DFT-r2SCAN predicts that Nb1 O16 Tl2 V5 (space group P2<sub>1</sub>/m, monoclinic) has a heat of formation of -2.38 eV per atom. DFT-r2SCAN predicts that Y2SbO2 (space group I4/mmm) has a bulk modulus B<sub>0</sub> of 80 GPa. DFT-r2SCAN gives Tl1 Zr2 (space group P6<sub>3</sub>/mmc, hexagonal) a volume per atom of 22.6 Å³/atom. DFT-r2SCAN gives Ba1 N4 Ta1 Ti1 Zr1 (space group R3m, rhombohedral) a calculated density of 8.41 g/cc, a cohesion energy of 6.38 eV per atom and an electronic density of states at the Fermi level N(E<sub>F</sub>) of 0.331 per eV per atom. DFT-HSE06 gives Mg1 O2 Zn1 (space group Imma, orthorhombic) a net magnetic moment μ of 0.00 μB per atom. DFT-r2SCAN predicts that Ge1 Si2 Ti3 (space group Pnma, orthorhombic) has a calculated density of 4.99 g/cc, a formation energy ΔE<sub>cp</sub> relative to the most competing phases of 19 meV/atom, a cohesion energy of 5.28 eV per atom and an electronic density of states at the Fermi level N(E<sub>F</sub>) of 0.22 per eV per atom. DFT-PBEsol predicts that alpha-bismuth oxide (space group P2<sub>1</sub>/c, monoclinic) has a bulk modulus B<sub>0</sub> of 65 GPa. Experimentally, it has a bulk modulus of 85.4 GPa (alpha, monoclinic, powder, 300 K, high-pressure synchrotron XRD). r2SCAN+rVV10, averaged at 300 K gives lithium antimonate (space group R-3, rhombohedral) a mean hole effective mass m<sub>h</sub>* of 5.39 m0. DFT-r2SCAN gives the (101) surface of Li5TiP3 (space group Imm2) (remark: may be polar) a surface energy γ of 0.71 J m-2. DFT-HSE06 gives KLiO (space group Cmce) a volume per atom of 14.7 Å³/atom. DFT-HSE06 gives Bi1 O9 Ru3 (space group R-3, rhombohedral) a calculated direct band gap of 1.83 eV. r2SCAN+rVV10 predicts that Ac3 N3 O2 Si1 (space group P-1, triclinic) (spin polarization neglected) has a heat of formation of -2.33 eV per atom.